Simulation summary

compound; space group; case; measured; theory; result
orthorhombic BaTl2S2Se2; Cccm; -; -; HSE06; calculated smallest direct gap 2.156 eV
Sr2PbO4-type Cd2SnO4; -; -; -; evGW@r2SCAN; calculated smallest direct gap 2.046 eV
HfSiC2; Pmc21; -; -; HSE06; calculated smallest direct gap 1.152 eV
rhombohedral ordered GeS0.2Te0.8; R-3m; -; -; HSE06; calculated smallest direct gap 0.449 eV
trigonal ordered Sc0.25Al0.75N; P3m1; -; -; GW (G₀W₀@LDA); calculated smallest direct gap 4.432 eV
antiferrodistortive SrTiO3; -; +3.6% shear strain between [110] and [001]; unstrained SrTiO3 (perovskite, I4/mcm): band gap = 3.26 eV (single crystal, 3 K, optical absorption); HSE06; "calculated smallest direct gap 3.319 eV; energy relative to the unstrained cell 5.796 meV/atom; shear stress 4.422 GPa"
monoclinic ordered BCl1.5I1.5; Pm; at 1.5 GPa; -; GW (G₀W₀@HSE06); calculated smallest direct gap 5.528 eV
KAgCl2; R-3m; -; -; DD-RSH-CAM; calculated smallest direct gap 7.906 eV
orthorhombic KNbO3; -; -; -; HSEsol; calculated smallest direct gap 4.164 eV
monoclinic In3AlSb2As2; C2; -; -; DD-r2SCANH+SOC; calculated smallest direct gap 0.693 eV
tetragonal NaCa2PO; P4/mmm; -; -; HSE06; calculated smallest direct gap 1.836 eV
orthorhombic HfSn2GeO8; Pmmm; -; -; PBEsol; calculated smallest direct gap 1.229 eV
Sc3InN4; Cmmm; +4.5% biaxial strain in the (001) plane, other dimensions held; -; DSH; calculated smallest direct gap 1.910 eV
monoclinic ordered Al2Se1.5S1.5; Cm; +1% uniaxial strain along [001]; -; PBEsol+D3(BJ); calculated smallest direct gap 1.621 eV
wurtzite LiF; P63mc; -; LiF (Fm-3m): band gap = 14.0 eV; r2SCAN; calculated smallest direct gap 8.691 eV
RbHS; Cmcm; -2% biaxial strain in the (001) plane; -; LDA; calculated smallest direct gap 2.862 eV